Simulation summary

When the (10-1) surface of MoMnC (space group P21/c) is calculated with PBEsol, the surface energy is 2.7 J/m2.
When LaTiRuO6 (space group P312) is calculated with r²SCAN, the magnetic moment is 0.0 μB/atom.
When LaBiZnO4 (space group P212121) is calculated with the learned potential PET-MAD, at its own relaxed structure and not DFT's, the volume in a learned potential, at its own relaxed structure is 15.78 Å³ per atom, the formation energy in a learned potential, at its own relaxed structures is -2.224 eV per atom and the energy above rivals in a learned potential, at its own relaxed structures is 69 meV per atom.
We ran r²SCAN on LuYMgSnO6 (space group Pc) and found that its shear modulus is 81 GPa and its Young's modulus is 209 GPa.
We ran HSE06 on Sc2Ge2TeF13 (space group P-1) and found that its calculated least direct gap is 0.30 eV and its calculated band gap with spin-orbit coupling is 0.25 eV.
We ran HSE06 on Y4Zr4O5N4I6 (space group Immm) and found that its calculated least direct gap is 2.53 eV and its calculated band gap with spin-orbit coupling is 2.27 eV.
We ran optB86b-vdW on GeMo2Te5 (space group R3m) and found that its magnetic moment is 0.0 μB/atom.
When Mn6GeSi (space group P4/mmm) is calculated with r²SCAN, the energy given off on taking up F2 is 8.62 eV per molecule and the mass that the first step takes up as F2 is 4.4 %.
We ran r2SCAN+rVV10 on Y2Ni2S5 (space group P3) and found that its calculated band gap is 0.0 eV.
When Ta3C2 (space group P4/nmm) is calculated with r²SCAN, the calculated band gap is 0.0 eV.
We ran r²SCAN on NbMn2AlC2 (space group P63/mmc) and found that its formation energy is -0.3 eV/atom.
When VPt3 (space group Pm-3m) is calculated with r²SCAN, the formation energy is -0.5 eV/atom. Measurements on VPt3 (I4/mmm) find a formation enthalpy of -110 kJ/mol (direct synthesis calorimetry at 1473 K).